When tetragonal ZnGa in P4/mmm, tetragonal is calculated with PBE, the volume is 18 A^3/atom.
When tetragonal MoTiSr3O7 in I4mm, tetragonal (+0.8% axial strain in the [100] direction) is calculated with PBEsol, the volume is 13 A^3/atom.
We ran PBEsol on LaIr3Si2 in P6/mmm and found that its volume is 17 A^3/atom.
When orthorhombic Al4MoNb in F222, orthorhombic is calculated with MACE-MPA-0 (machine-learned potential), the volume is 16 A^3/atom.
When monoclinic ordered Ge0.25Si0.75 in P2/m, monoclinic ((001) plane strained biaxially by +0.8%) is calculated with Tersoff (force field), the volume is 21 A^3/atom.
We ran MACE-MPA-0 (machine-learned potential) on rhombohedral Co9WTa2 in R3m, rhombohedral (+0.75% axial strain in the [0001] direction) and found that its volume is 12 A^3/atom.
We ran PET-OMAD-S (machine-learned potential) on trigonal ordered Ga0.5Al0.5N in P3m1, trigonal (P3m1-ordered, unlike-pair fraction 25%) and found that its volume is 11 A^3/atom.
We ran MACE-MPA-0 (machine-learned potential) on hexagonal MoCrN2 in P-6m2, hexagonal (remark: not the ground state) and found that its volume is 10 A^3/atom.
When HfMoS2Te2 in P3m1 (-1.6% biaxial strain in the (0001) plane) is calculated with rev-vdW-DF2, the volume is 23 A^3/atom.
When tetragonal Ga2NiPt in P4/mmm, tetragonal is calculated with PBE, the volume is 14 A^3/atom.
We ran PBEsol on triclinic ordered Si1.5Sn0.25Ge0.25C in P1, triclinic ((001) plane strained biaxially by -0.5%) (remark: doubtful: it relaxed to a cell whose proportions differ from the given one's by over 8%) and found that its volume is 13 A^3/atom.
When rhombohedral Sb2Se2Te in R3m, rhombohedral ((0001) plane strained biaxially by +2%) is calculated with PBE+D3(BJ), the volume is 28 A^3/atom. Experimentally, unstrained Sb2Se2Te (R3m) has a volume of 28.79 Å³/atom (diffraction).